Computed values

crystal	space group	system	method	remark	result	measured
B2 NiTi	-	-	DFT (LDA)	-	volume 13 Å³/atom	NiTi (P21/m): volume = 13.69 Å³/atom (diffraction)
Zr3SnSe6Te2	P1	under 3 GPa	HSE06+D3(BJ)	-	density of states within about 0.4 eV of the Fermi level 0.114 states/eV per atom	-
Mn2GeCl6	P-31m	-	TASK	-	net magnetic moment 1.1 μB/atom	-
RbYIn2I6	R3	-	SevenNet-l3i5 (machine-learned potential)	doubtful: it relaxed to a cell whose proportions differ from the given one's by over 8%	lowest optical phonon at the zone centre (negative if imaginary) 18.29 cm⁻¹	-